1. nickel molybdenum fluoride (NiMoF6) [R-3, rhombohedral]: DFT-PBE volume 13.7 Å^3/atom
2. tin molybdenum fluoride (Sn2Mo3F13) [P-1, triclinic]: DFT-PBE volume 18.4 Å^3/atom
3. Sc3Al intermetallic [Pm-3m, cubic]: DFT-PBE volume 21.7 Å^3/atom
4. AgCr2Te3I [R-3m, rhombohedral]: DFT-r2SCAN volume 28.2 Å^3/atom
5. BaTeS3 [Pnma, orthorhombic]: DFT-PBE volume 29.2 Å^3/atom
6. KTl intermetallic [R32, rhombohedral]: DFT-r2SCAN volume 44.3 Å^3/atom
7. manganese fluoride (Mn3F8) [P-1, triclinic]: r²SCAN+U volume 12.6 Å^3/atom
8. ordered Mg0.5Zn0.5S [R-3m, rhombohedral]: r²SCAN+rVV10 volume 16.8 Å^3/atom
9. Li2BeGeS4 [I-4, tetragonal]: DFT-r2SCAN volume 18.4 Å^3/atom
10. ThCr2Si2-type TlCo2Se2: DFT-r2SCAN volume 20.9 Å^3/atom [measured: volume = 19.73 Å³/atom (diffraction)]
11. NaLa2BiO6 [P21/c]: DFT-r2SCAN volume 14.7 Å^3/atom
12. Li5CuO4 [C2/m]: DFT-r2SCAN volume 9.5 Å^3/atom
13. Tm2In intermetallic [Cmmm, orthorhombic]: DFT-r2SCAN volume 26.9 Å^3/atom [measured: Tm2In (P63/mmc): volume = 26.58 Å³/atom (diffraction)]
14. rubidium gold oxide (RbAuO) [I4/mmm, tetragonal]: r²SCAN+rVV10 volume 23.3 Å^3/atom
15. bismuth sulfide (Bi2S3) [Pnma, orthorhombic]: DFT-PBEsol volume 23.2 Å^3/atom [measured: volume = 25.35 Å³/atom (diffraction)]
16. manganese technetium oxide (MnTcO4) [I41md, tetragonal]: DFT-r2SCAN volume 10.1 Å^3/atom